DFT results

| Crystal | Space group | Case | Functional | Remark | Result | measured |
|---|---|---|---|---|---|---|
| Al1 Co1 Cu1 Ti1 | Pmm2 | (110) surface, film 8.7 angstroms in thickness | DFT-LDA | doubtful: it includes the strain energy of another functional's geometry | γ_surf 1.84 J m-2 | - |
| Ag1 Cu1 S1 | Cmcm | - | PBE+D3 | doubtful: it relaxed to a cell whose proportions differ from the given one's by over 8% | calculated widest band gap in the vicinity of the Fermi level 0.905 eV; calculated E_LUMO − E_HOMO 0.905 eV | Ag1 Cu1 S1 (room-temperature orthorhombic (beta), Cmc21): band gap = 0.9 eV (optical diffuse reflectance) |
| GaAlP2 | P3m1 | (11-20) surface, 3.8 Å film | GGA-PBEsol | - | VBM depth below vacuum 5.90 eV | - |
| Al1 N1 | R3m | tin atom occupying an aluminum lattice site (SnAl), (111)-oriented, in-plane biaxial strain of +2.25%, 1 of 16 sites doped | PBEsol+D3 | - | calculated widest band gap in the vicinity of the Fermi level 2.961 eV; calculated E_LUMO − E_HOMO 0.000 eV | undoped Al1 N1 (wurtzite, P63mc): band gap = 6.0 eV (300 K) |
| Cl3 Cs1 Tl1 | Fm-3m | - | PET-OMat-S (machine-learned potential) | - | mean atomic volume 36.4 A^3/atom | - |
| B2 MnPd | - | (110) surface, film 4.3 angstroms in thickness | GGA-PBEsol | not the ground state; doubtful | work function 4.51 eV | - |
| Ag3Cu3N2 | P-4m2 | Mg substituting for Ag (site 2 of 2), 1 in 12 | GGA-PBE | - | a 4.113 Å; cell parameter along the c axis 8.089 Å; doped-site bond distance d_avg, averaged over the 2 nearest neighbours 2.050 Å; relative change in volume per atom 0.093 % | - |
| Ga1 In1 S2 | P-6m2 | neutral gallium antisite on the indium site (GaIn), 32-atom supercell | PBE+D3(BJ) | - | avg. 1NN radial relaxation around the defect (+ outward, − inward) -0.133 Å; max. displacement of host atoms 0.193 Å | - |
| S3 Se1 W2 | P2/m | two-dimensional (2D) nanosheet, 4L | rVV10 | - | calculated Eg (direct) 1.472 eV | - |
| As3 B1 Ga1 In1 | P3m1 | - | r²SCAN | - | average DOS within approximately ±0.4 eV of the Fermi level 0.041 states/eV per atom | - |
| LaScSb | I4/mmm | neutral Sb vacancy, 30-atom cell, from the pure elements | PET-MAD-S 1.6 (machine-learned potential) | - | defect formation enthalpy ΔHf 4.27 eV | - |
| As1 B1 Ga2 Sb2 | Imm2 | (100) surface, film 4.0 angstroms in thickness | SevenNet-0 (machine-learned potential) | - | γ_surf 0.27 J m-2 | - |